First-principles data

1. Ba3 C6 Sr1 (space group No. 6), (110) face: r2SCAN+rVV10 surface energy 0.62 J/m2
2. Ir1 Mg1 Ni1 (space group No. 63): GGA-PBEsol density 10.70 g/cm³, energy above competing phases -20 meV/atom, states at Fermi level 0.83 per eV per atom
3. H1 S6 Tl2 V3 (space group No. 193): r2SCAN+rVV10 volume 18.6 Å³/atom
4. Heusler Co<sub>2</sub>MnSb (space group No. 225), (210) face: r²SCAN work function 4.12 eV
5. Hf4 Sb4 Si8 Te4 Tl1 Zr4 (space group No. 65): r2SCAN+rVV10 mean surface energy of the equilibrium shape 0.60 J/m², share of the equilibrium shape on its main form of face 67 %, flatness of the equilibrium shape 4.41, elongation of the equilibrium shape 1.03, sphericity of the equilibrium shape 0.65, formation energy of a 5 nm particle -0.550 eV per atom
6. Ag10 F1 O16 P4 Tc1 (space group No. 82): HSE calculated least direct gap 2.50 eV
7. Ca7 In2 O10 (space group No. 2): r²SCAN bulk modulus 115 GPa
8. hafnium digermanide (space group No. 70): r²SCAN shear modulus 88 GPa, Young's modulus 214 GPa
9. Ba11Sb4Te5 (space group Cc): r2SCAN+rVV10 shear modulus 18 GPa, Young's modulus 44 GPa
10. Al19 Cu6 S32 (space group No. 8): r²SCAN calculated band gap 0.00 eV
11. Pt14PTe13 (space group R3): r²SCAN shear modulus 22 GPa, Young's modulus 57 GPa
12. B1 La1 N2 (space group No. 167): r²SCAN magnetic moment 0.00 μB/atom
13. Be4 Se3 Te1 (space group No. 31): r2SCAN+rVV10 volume 18.3 Å³/atom
14. Ga8As7P (space group F-43m): r²SCAN shear modulus 49 GPa, Young's modulus 120 GPa
15. Al3 La1 Rh2 (space group No. 191): r²SCAN volume 18.1 Å³/atom
16. Gd4 O4 Se5 V3 (space group No. 166): HSE calculated least direct gap 2.74 eV, calculated band gap with spin-orbit coupling 2.58 eV
17. Ag3 Pt1 (space group No. 194): r²SCAN density 12.91 g/cm³, energy above competing phases 41 meV/atom, cohesive energy 3.58 eV/atom, states at Fermi level 0.28 per eV per atom
18. YMgWO5 (space group Pbam): r²SCAN volume 12.0 Å³/atom
19. scheelite-type thorium germanate: r²SCAN shear modulus 71 GPa, Young's modulus 189 GPa
20. B3 Ba7 Br1 O13 Si1 (space group No. 186): r2SCAN+rVV10 volume 16.1 Å³/atom [experiment: volume = 16.14 Å³/atom (296 K, diffraction)]
21. huebnerite manganese tungstate: r2SCAN+U calculated least direct gap 2.68 eV
22. Ir23 La10 (space group No. 164), (10-13) face, slab: large: RPBE adsorption energy of N by RPBE -1.02 eV, adsorption energy of O by RPBE -0.79 eV, adsorption energy of N less that of O by RPBE -0.23 eV
23. Cd1 F16 Mg3 V4 (space group No. 44), element: V: r2SCAN+U+V (U and V by linear response) band gap by r2SCAN+U+V 4.08 eV
24. Ca1 Cu4 Pd1 (space group No. 216): r²SCAN density 7.72 g/cm³, energy above competing phases 42 meV/atom, cohesive energy 3.83 eV/atom, states at Fermi level 0.26 per eV per atom